Calculated properties

r²SCAN predicts that Bi₂SrO₆ (P-31m, trigonal) has a shear modulus of 38 GPa and a Young's modulus of 98 GPa.

r²SCAN gives Ca₂BaI₆ (P-31m, trigonal) a volume of 46 Å³ per atom.

r2SCAN+rVV10 gives Pb₃O₂Br₂ (Pnma, orthorhombic) a formation energy of -1.3 eV per atom. As measured, it has a formation enthalpy of -738.06 kJ/mol.

r²SCAN predicts that Ga₂ZnMg₃Tm₃ (P-62m, hexagonal) has a shear modulus of 45 GPa and a Young's modulus of 110 GPa.

r²SCAN predicts that the Sr₅BaO₆(131) surface (C2/m, monoclinic) has a surface energy of 0.6 J/m².

r²SCAN predicts that the TlSc₃N(100) surface (Pm-3m, cubic) has a surface energy of 1.4 J/m².

r²SCAN gives the Ge₃Sb₄O₁₂(332) surface (I-43d, cubic) (remark: perhaps lowered by a distortion) a surface energy of 0.9 J/m².

r²SCAN predicts that Y₂CaS₄ (Pnma, orthorhombic) has a formation energy of -2.4 eV per atom.

HSE06 predicts that Rb2Cu2SnTe4 (Fmm2) has a calculated band gap of 0.9 eV.

r2SCAN+rVV10 predicts that the Sc₄SbS₂(023) surface (Cmcm, orthorhombic) has a work function of 3.2 eV.

r²SCAN predicts that the In₅CoY(112) surface (P4/mmm, tetragonal) has an adsorption energy of whole H2O in r2SCAN of -0.88 eV.

r²SCAN gives Rh5Ga2As (Pbam) a calculated band gap of 0.0 eV.

r²SCAN gives Hf2CN (R-3m) a volume of 12 Å³ per atom.

r²SCAN predicts that Fe3Pt7 (C2/m) has a density of 17.46 g/cm³, an energy above competing phases of 40 meV/atom, a cohesive energy of 5.64 eV/atom and a states at Fermi level of 0.54 per eV per atom.

r²SCAN gives InSe (I4/mmm, tetragonal) a density of 6.43 g/cm³, an energy above competing phases of 76 meV/atom and a cohesive energy of 3.07 eV/atom. In experiments on InSe (phase not stated), the density is 5.55 g/cm³.

HSE06 gives β-Si3N4 (P63/m) a calculated least direct gap of 6.03 eV, a density of 3.21 g/cm³ and an energy above competing phases of -511 meV/atom. As measured, it has a density of 3.19 g/cm³ (β, x-ray diffraction). As measured, Si3N4 (cubic spinel, Fd-3m) has a band gap of 4.8 eV (powder, soft X-ray absorption and emission spectroscopy).

the study of doping limits (r2SCAN, against HSE06's band edges) predicts that HfZnN₂ (P3m1, trigonal) has a n-type doping limit below the conduction-band bottom of 1.10 eV, a p-type doping limit above the valence-band top of 1.19 eV and a lower doping limit of 1.10 eV.

r²SCAN gives Mg₂GeSiN₄ (Pmn2₁, orthorhombic) a formation energy of -1.0 eV per atom.

r2SCAN+rVV10 predicts that Pb₄(CO₃)Cl₆·H₂O (P2₁/m, monoclinic) has a net magnetic moment of 0.0 μB per atom.

r²SCAN predicts that V₂TiO₇ (Pa-3, cubic) has an energy of the cheapest swap of two unlike atoms of 1.33 eV.

r²SCAN predicts that AlAuCd₂S₄ (I-42m, tetragonal) has a calculated band gap of 1.2 eV.

r²SCAN gives a neutral Se vacancy in La3AlSe6 (Cmc21) a change of the net moment by a vacancy of 0.00 μB.

r²SCAN predicts that rock-salt SrO (Fm-3m, cubic) (gap: HSE06, wavelength: 589, thickness: 500) has a calculated Kane energy of the transition across the least direct gap of 2.12 eV.

G₀W₀@HSE06 gives In₂AgAsTe₂ (I-4m2, tetragonal) (start: HSE06) a least direct gap by G0W0 from HSE06 of 0.67 eV and an excess of the least direct gap over the band gap by G0W0 from HSE06 of 0.00 eV.